rhombohedral AgAl2Ni (space group R-3m, no. 166) was studied in EAM (force field) (remark: doubtful: it relaxed to a cell whose proportions differ from the given one's by over 8%), where its V/N equals 15.5 Å³/atom.
In experiments on KInSe2 (C2/c), the volume is 31.17 Å³/atom (diffraction). Within DFT-PBEsol, KInSe2 (space group I-42d) is found to have a V/N of 32.5 Å³/atom.
Within DFT (r2SCAN), a (111)-oriented cubic Ag3Pt surface (space group Pm-3m, no. 221) (9.3 Å film) (remark: doubtful) is found to have a near-Fermi-level density of states (DOS, window half-width ≈ 0.2 eV) of 0.345 states/eV per atom.
Within r²SCAN+D3(BJ), a 2D form of rhombohedral ordered GaTe0.5Se0.5 (space group R3m, no. 160) (1 layer) (remark: doubtful) is found to have a valence band maximum below the vacuum level of 5.72 eV.
Within DFT-PBE, a (010)-oriented monoclinic CGeSi surface (space group C2/m, no. 12) (5.1 Å film) is found to have an average nearest-neighbor distance of 1.772 Å, a film thickness t from the outermost nuclear positions of 3.691 Å and a minimum interatomic distance of 1.342 Å.
a (110)-oriented CsCl-type RuSi surface (space group Pm-3m, no. 221) (6.1 Å film) was studied in DFT-PBE (remark: doubtful: it includes the strain energy of another functional's geometry), where its E_surf equals 1.60 J/m^2.
Within hybrid DFT (HSE06), monoclinic CoLi2O4Ti (space group C2/m, no. 12) is found to have a calculated highest occupied to lowest unoccupied eigenvalue gap of 2.367 eV and a largest atomic spin magnetic moment of 0.894 Bohr magnetons.
Within r²SCAN+D4, trigonal Cd3S2Se (space group P-3m1, no. 164) is found to have a calculated Eg of 0.30 eV.
The (001) facet of karrooite (MgO5Ti2) (space group Cmcm, no. 63) (15.0 Å film) was studied in DFT-PBEsol, where its conduction band minimum below the vacuum level equals 3.86 eV.
half-Heusler CoSnV was studied in DFT-PBE, where its V/N equals 16.3 Å³/atom.
Within DFT (LDA), a (001)-oriented FeB-type HfSi surface (12.9 Å film) is found to have an average nearest-neighbor distance of 2.529 Å, a film thickness t from the outermost nuclear positions of 11.96 Å and a minimum interatomic distance of 2.393 Å.
Within DFT-PBEsol, a neutral La vacancy (5-fold site) in La5Sb3 (space group P63/mcm) (32-atom cell) (remark: doubtful) is found to have a near-Fermi-level density of states (DOS, window half-width ≈ 0.4 eV) of 1.018 states/eV per atom.
monoclinic Ga2In2S3Se (space group Pm, no. 6) was studied in HSEsol, where its calculated max. energy gap near EF equals 2.392 eV and its calculated highest occupied to lowest unoccupied eigenvalue gap equals 2.392 eV.
orthorhombic AlCuRu2 (space group Pmn2_1, no. 31) was studied in MACE-MPA-0 (machine-learned potential), where its E_f equals -0.13 eV atom⁻¹.
trigonal Al2Si2Sr (space group P-3m1, no. 164) was studied in PBE+D4, where its near-Fermi-level density of states (DOS, window half-width ≈ 0.2 eV) equals 0.136 states/eV per atom.
Within DFT-PBE, Ga4P3As (space group Cm) is found to have a V/N of 21.7 Å³/atom.